When unstrained RbBr (Fm-3m) is measured, the volume is 40.65 Å³/atom (diffraction).
Q: What does LDA give for RbBr (Pm-3m) ((001) in-plane biaxial strain of -1%)?
A: The volume is 31 Å³/atom.

Task: estimate the r²SCAN result for Pd2CaP2 (I4/mmm).
Answer: DOS near EF (about ±0.2 eV) 0.355 states/eV per atom

Task: estimate the LDA result for Sc3NiC4 (Immm).
Answer: DOS near EF (about ±0.2 eV) 0.268 states/eV per atom

Q: What does PET-OMAD-S (machine-learned potential) give for NbSi5C3Ge3 (P3m1) (remark: without LO-TO splitting)?
A: The top zone-centre optical mode is 751 cm⁻¹.

Q: What does PBEsol give for Cd4SSeTe2 (Pm) ((001) in-plane biaxial strain of +1.5%)?
A: The lattice parameter along the a axis is 7.308 Å, the unit-cell parameter b is 4.466 Å, the c-axis lattice parameter is 7.480 Å, the ρ is 5.550 g/cm3, the average nearest-neighbor distance is 2.635 Å and the shortest Te–neighbor distance in the first coordination shell is 2.769 Å.

Task: estimate the PET-OMAD-S (machine-learned potential) result for Ga3InP4 (P3m1).
Answer: volume 21 Å³/atom

Q: What does PBE give for CoFe5Mn (Cm)?
A: The formation enthalpy is 0.0 eV per atom.

Task: estimate the HSE06@PBE result for a sheet of GeBiSbTe4.
Answer: calculated bandgap energy 1.2 eV

Task: estimate the PBEsol result for TiNi15Al4 (P4/mmm) (+0.75% biaxial strain in the (110) plane).
Answer: strain energy Es 1.428 meV per atom and direction-averaged in-plane stress σip (positive for tension) 2.864 GPa

In experiments on HfO2 (phase not stated) at ambient pressure, the smallest direct gap is 5.9 eV.
Task: estimate the HSE06@PBE result for rutile HfO2 (P42/mnm) (at 6 GPa).
Answer: calculated direct gap Eg,dir 5.824 eV

In experiments on HgTe (F-43m) at ambient pressure, the band gap is 0 eV (a semimetal, at an unstated temperature).
Task: estimate the r²SCAN result for cinnabar HgTe (under an applied pressure of 0.5 GPa).
Answer: calculated direct gap Eg,dir 0.952 eV

Task: estimate the MACE-MPA-0 (machine-learned potential) result for SnSiO4 (Cmmm) (-1.2% biaxial strain in the (010) plane).
Answer: lowest optical phonon frequency at Γ (imaginary shown as negative) 122.1 cm⁻¹